Rb3CoO2 (Pnma): theory against experiment

Volume. Calculations give 24.29 Å³/atom with r2SCAN meta-GGA. Experiment gives 24.55 Å³/atom (diffraction).